| Compound | Symmetry | Theory | Mn²⁺ photoluminescence (PL) energy [eV] |
|---|---|---|---|
| beta-Mg2P2O7 | - | a hybrid's calculation of manganese's light (HSE06 ΔSCF on r2SCAN+U's structure, scaled to measurement) | 1.927 |
| MgGeTeO6 | P-31c | a hybrid's calculation of manganese's light (HSE06 ΔSCF on r2SCAN+U's structure, scaled to measurement) | 2.073 |